Simulation summary

Compound  Space group  Case  Functional  Remark  Result  lab value
hexagonal AlPdLu  P-62m, #189  (10-10) surface plane, film 6.2 angstroms in thickness  r2SCAN+rVV10  -  work function Φ 3.24 eV  -
cubic dimagnesium carbide (Mg2C)  Fm-3m, #225  selenium dopant on a magnesium site (Se_Mg), 1 of 32 replaced  PBEsol  -  calculated largest energy gap near the Fermi level 0.475 eV; calculated highest occupied to lowest unoccupied eigenvalue gap 0.475 eV  -
rhombohedral Sc2MgGeO6  R3, #146  neutral oxygen self-interstitial (O_i), 40-atom supercell, referenced to the pure elements  MS2  doubtful: it includes the strain energy of another functional's geometry  formation energy E_f 1.81 eV  -
tetragonal Zn2CuTi3  P4/mmm, #123  (110) surface plane, film 7.8 angstroms in thickness  r2SCAN+D3(BJ)  -  surface formation energy 2.25 J m⁻²  -
orthorhombic AlAg2Sc2  Cmmm, #65  (110) surface plane, film 8.4 angstroms in thickness  PBEsol  -  work function Φ 3.29 eV  -
monoclinic VNbSb4  Cm, #8  (010) surface plane, film 3.6 angstroms in thickness  MACE-MPA-0 (machine-learned potential)  -  surface formation energy 0.82 J m⁻²  -
KH2MnPO5  Pmn21  (100) surface, 8.5 Å film  HSE06  not the ground state  largest on-site spin moment 4.605 μ_B  -
rhombohedral GaMg2  R32, #155  (10-10) surface plane, film 7.7 angstroms in thickness  PBEsol  -  average nearest-neighbor distance ⟨dNN⟩ 2.849 angstrom; geometric slab thickness excluding atomic radii 6.356 angstrom; smallest interatomic separation 2.731 angstrom  -
BaCu2GaS4  I-42m  (100) surface, 6.3 Å film  r2SCAN+D3(BJ)-ATM+SOC  doubtful: it includes the strain energy of another functional's geometry  surface formation energy 0.45 J m⁻²  -
skippenite (Bi2Se2Te)  R-3m, #166  bromine dopant on a selenium site (Br_Se), 1 of 14 replaced  HSE06+D3(BJ)  -  calculated largest energy gap near the Fermi level 1.133 eV; calculated highest occupied to lowest unoccupied eigenvalue gap 0.000 eV  undoped Bi2Se2Te (alloy, R-3m): band gap = 0.25 eV (ARPES at 10-80 K)
Ga2AlP3  Cc  -  HSE06  -  calculated Eg^dir 2.696 eV  -
rhombohedral NiPdPtFe  R3m, #160  (11-20) surface plane, film 5.3 angstroms in thickness  PBEsol  -  mean density of states in a window of roughly ±0.2 eV centred on EF 1.366 states/eV per atom; spin polarization P close to the Fermi level -67.69 %; largest on-site spin moment 3.123 μ_B  -